First-principles data

- C49-titanium disilicide: r²SCAN formation enthalpy -0.6 eV/atom [measured: TiSi2 (Fddd): formation enthalpy -170 kJ/mol (give or take 0.029, by high-temperature calorimetry)]
- calcium metavanadate [C2/m], tantalum on the calcium site, 16.7% Ta substitution: DD-r²SCANH (remark: doubtful) computed largest energy gap near the Fermi level 2.840 eV